Simulation summary

At the rev-vdW-DF2 level, NiBNP in No. 187 shows a volume of 13.7 Å³ per atom.

According to DFT (LDA), Li3SrInTe4 in No. 215 has a volume of 31.8 Å³ per atom.

According to DFT-r2SCAN, Al3AsSb2 in No. 8 has a volume of 27.2 Å³ per atom.

At the PBE+D3(BJ) level, CuPt-ordered InGaSb2 (-1% strain applied along the [0001] axis) shows a volume of 32.0 Å³ per atom.

At the MACE-MPA-0 (machine-learned potential) level, Ag2GaAlO4 in No. 164 shows a volume of 12.0 Å³ per atom.

At the vdW-DF2 level, Ba3Zr2SnO9 in No. 123 shows a volume of 15.9 Å³ per atom.

At the GFN1-xTB (tight binding) level, PbSi3C2Ge2 in Cmm2 shows a volume of 17.3 Å³ per atom.

According to DFT-PBEsol, CoFe in No. 65 (+1.5% strain applied along the [001] axis) has a volume of 11.1 Å³ per atom. As measured, unstrained CoFe (Pm-3m) has a volume of 11.66 Å³/atom (diffraction).

At the PET-OMAD-S (machine-learned potential) level, cotunnite HfO2 in Pnma (at 3 GPa) shows a volume of 9.6 Å³ per atom. Experimentally, HfO2 (P21/c) at ambient pressure has a volume of 11.53 Å³/atom (diffraction).

According to LAK, NaLiClBr in No. 160 has a volume of 21.2 Å³ per atom.

According to DFT-PBEsol, Ta4Ti2C3N3 in No. 189 has a volume of 10.7 Å³ per atom.

According to DFT-PBE, SnPb2SiGe4 in No. 38 ((010) in-plane biaxial strain of +1.5%) has a volume of 30.0 Å³ per atom.